Computed values

## ZrCuAl2 [P4/mmm]
PBEsol results
volume per atom: 16.0 Å3/atom

## B33 NiTi [Cmcm], -1% biaxial strain in the (001) plane
HSEsol results
volume per atom: 12.9 Å3/atom
measured: unstrained NiTi (P21/m): volume 13.64 Å³/atom (diffraction)

## Sr1 Te1 [Pm-3m], constrained to the BaTe lattice
PBE0 results
computed band gap: 1.87 eV
measured: unstrained Sr1 Te1 (Fm-3m): smallest direct gap 3.6 eV (optical spectroscopy)

## ZrNbMoRu [F-43m]
SCAN results
volume per atom: 16.8 Å3/atom

## Cu1 Ga1 Hg2 Te4 [I-4]
rMGGAC results
remark: doubtful: the run may have ended in a false, metastable or unconverged electronic or spin state
computed smallest valence-to-conduction band gap at the same k-point: 0.758 eV

## Hg1 Se1 Te4 Zn4 [Cm], (001) in-plane biaxial strain of -0.75%
r²SCAN results
strain energy: 0.694 meV per atom
average of the two in-plane principal stresses (tension taken as positive): -0.523 GPa

## Ag2 Ga1 In1 Te4 [I-4], at a pressure of 4 GPa
HSE06 results
lattice parameter along the a axis: 6.291 Å
lattice parameter c: 12.16 Å
volumetric mass density: 6.283 g/cc
average distance from each atom to its closest neighbor: 2.641 Å
d_min(Ga–first shell): 2.586 Å
d_max from Ga to its first coordination shell: 2.586 Å

## Li2 Na1 Se9 [Imm2]
rev-vdW-DF2 results
density of states within about 0.4 eV of the Fermi energy: 0.298 states/eV per atom

## B2 C1 Ce1 Ni2 [I4/mmm]
r²SCAN results
remark: without LO-TO splitting
highest-frequency Γ mode without LO–TO splitting: 1255 cm⁻¹

## Au1 Ba2 P1 [R3m]
LDA results
remark: doubtful: it includes the strain energy of another functional's geometry
E − E(Fm-3m): 93.42 meV per atom

## Nb1 Ru4 Ti2 W1 [P4/mmm]
PBEsol results
remark: without LO-TO splitting
highest-frequency Γ mode without LO–TO splitting: 250 cm⁻¹

## F2 Mn2 O1 Sr2 Te2 [I4/mmm]
HISS results
volume per atom: 20.4 Å3/atom